Calculated properties

ordered CuGa$_{0.5}$Al$_{0.5}$Te$_{2}$ in I$\bar{4}$, +2.4% [100] uniaxial strain, lateral dimensions fixed by PBE+D3(BJ) -> calculated energy gap 0.28 eV [observed: CuGa0.5Al0.5Te2 (alloy, I-42d): band gap 1.45 eV (nanostructure)]
ordered Ge$_{0.625}$Si$_{0.375}$ in Pm by GGA-PBE (remark: doubtful: it includes the strain energy of another functional's geometry) -> formation energy per atom 0.05 eV/atom
ordered Sn$_{0.3125}$Ge$_{0.0625}$Si$_{0.625}$ in P2, +2% equibiaxial strain in (100), other strain components zero by PET-MAD-S 1.6 (machine-learned potential) -> E(ε) − E(0) 8.927 meV/atom, mean biaxial stress (tension positive) 2.796 GPa
Fe$_{5}$Co in P$\bar{3}$m1, (0001) biaxial strain, ε = -0.8% by GGA-PBE -> cell volume per atom 10.8 Å3/atom
Pt in Fm-3m by r2SCAN meta-GGA -> density of states within about 0.2 eV of the Fermi energy 1.772 states/eV per atom, Fermi velocity averaged over the Fermi surface 4.293 10⁵ m/s, shear modulus (VRH average) 52.53 GPa, VRH-averaged elastic modulus E 148.1 GPa, stiffness matrix element C11 330.6 GPa, stiffness matrix element C12 243.3 GPa [observed: shear modulus 63.7 GPa (single crystal, 300 K, inelastic X-ray scattering), Young's modulus 173 GPa (293 K, 99.9% Pt), C11 346.7 GPa (cubic, single crystal), C12 251 GPa (cubic, single crystal, 298 K)]
TiNbN$_{2}$ in P4/mmm by SevenNet-l3i5 (machine-learned potential) -> cell volume per atom 10.4 Å3/atom
RbFe$_{11}$O$_{17}$ in R3m by PBE+U -> largest single-site spin moment (m$_{max}$) 4.290 μ_B
ordered Hf$_{0.75}$Zr$_{0.25}$S$_{2}$ in P$\bar{4}$m2 by vdW-DF-C09 (remark: doubtful: it includes the strain energy of another functional's geometry) -> formation energy per atom -1.58 eV/atom
MnNi$_{2}$ in P$\bar{3}$m1 by MEAM (force field) -> stiffness matrix element C44 60.29 GPa, ν (Hill average) 0.315, polycrystalline longitudinal sound velocity 5.562 km s⁻¹, shear sound speed (polycrystalline) 2.888 km s⁻¹, θ$_{D}$^el 427.0 K
SrCaO2 in R-3m by DFT-LDA (remark: doubtful: the differences between the cells may be largely numerical noise or rounding) -> hole effective mass (harmonic mean over directions) 0.810 m₀
TiVS$_{2}$Se$_{2}$, nanosheet by GGA-PBEsol -> work function 5.29 eV
wurtzite GaAs, (0001) biaxial strain, ε = -3% by GFN1-xTB (tight binding) -> lowest q = 0 optical phonon frequency ν$_{opt}$ (minus sign if imaginary) 43.63 cm^-1
MgZn$_{2}$O$_{3}$ in Cm, (100) biaxial strain, ε = +3.6% by GGA-PBEsol -> CBM effective mass 0.21 m₀
SrZn2P2 in P-3m1, +1.5% shear strain between [11-20] and [0001] by DFT-LDA (remark: doubtful) -> CBM effective mass 0.31 m₀
ZnSnS$_{2}$ in P4mm by rev-vdW-DF2 -> Fermi velocity averaged over the Fermi surface 4.321 10⁵ m/s
CsGeI$_{2}$Br in P4/mmm by MACE-MPA-0 (machine-learned potential) -> lowest q = 0 optical phonon frequency ν$_{opt}$ (minus sign if imaginary) -117.8 cm^-1